Computed values

compound & space group & system & functional & result & measured \\
\hline
LiScCuGa & F4̄3m, cubic & - & HSE06 with spin-orbit coupling & difference between the direct and fundamental band gaps (HSE06+SOC) 0.79 eV; SOC-induced band gap narrowing (HSE06) 0.01 eV & - \\
NiO & Fm-3m & transition: Néel & r²SCAN+U fit to orders & mean-field Néel temperature T_N from energy mapping 456 K; Weiss temperature θ from a fit to spin-configuration energies -412 K; magnon band width W_mag (fit to spin configurations) 123 meV; spin-wave velocity vsw from exchange constants fitted to different magnetic orders 42.0 km s⁻¹ & Curie-Weiss temperature -1310 K, highest magnon energy 117 meV (roughly, at 78 K, by inelastic neutron scattering, on a crystal with four domains) \\
ZnInGaO₄ & R3m, rhombohedral & - & r²SCAN+rVV10 & formation enthalpy -1.93 eV atom⁻¹ & - \\
MnZnSi₂As₄ & Pmc2₁, orthorhombic & - & r2SCAN meta-GGA & highest magnetic moment on any atom 4.05 μB; volume magnetization μ0M 0.00 T; ferromagnetic stabilization energy relative to the lowest competing magnetic order -166.3 meV per magnetic atom & - \\
RbLuHf₂O₆ & P2₁/m, monoclinic & - & r²SCAN+rVV10 & theoretical density 9.03 g cm⁻³; decomposition energy ΔEd (compound minus competing phases) 95 meV per atom; cohesive energy per atom 7.06 eV atom⁻¹ & - \\
CaNiBN & P4/nmm, tetragonal & - & r2SCAN meta-GGA & compression modulus 139 GPa & - \\
Cs₃Hg₄F₁₂ & P4/mmm, tetragonal & - & r2SCAN meta-GGA & total magnetic moment per atom 0.00 μ_B/atom & - \\
BaMg4Ge3 & P4/mmm & - & r2SCAN meta-GGA & total magnetic moment per atom 0.00 μ_B/atom & - \\
Fe₂VO₅F & Pmn2₁, orthorhombic & - & r²SCAN+U & theoretical density 4.65 g cm⁻³ & - \\
GdBiThO₂ & Cmce, orthorhombic & - & r2SCAN meta-GGA & highest magnetic moment on any atom 6.88 μB; volume magnetization μ0M 0.00 T; ferromagnetic stabilization energy relative to the lowest competing magnetic order -4.2 meV per magnetic atom & - \\
Mn2RuPd3Pt6 & P-3m1 & - & r2SCAN meta-GGA & highest magnetic moment on any atom 4.16 μB; volume magnetization μ0M 0.87 T; modulus of the electron spin polarization P(EF) 9 %; ferromagnetic stabilization energy relative to the lowest competing magnetic order 38 meV per magnetic atom & - \\
MgBeSiO₄ & I4̄, tetragonal & - & DFT (PBE) & formation enthalpy -2.74 eV atom⁻¹ & - \\
Mn₂FeBe₃ & R3̄m, rhombohedral & - & r2SCAN meta-GGA & theoretical density 5.30 g cm⁻³; decomposition energy ΔEd (compound minus competing phases) 52 meV per atom; cohesive energy per atom 3.88 eV atom⁻¹; total DOS at the Fermi energy 0.42 per eV per atom & - \\
Zr₂CoRhBi₂ & I4̄2d, tetragonal & - & DFT (PBE) & theoretical density 9.94 g cm⁻³; decomposition energy ΔEd (compound minus competing phases) 9 meV per atom; cohesive energy per atom 5.26 eV atom⁻¹ & - \\
(H₃O)Cl₃·H₂O & P2₁/m, monoclinic & - & r²SCAN+D4 & theoretical density 1.65 g cm⁻³; decomposition energy ΔEd (compound minus competing phases) 16 meV per atom & - \\
AcInNb₂O₇ & Amm2, orthorhombic & - & r2SCAN meta-GGA & V/N 15.6 Å³/atom & - \\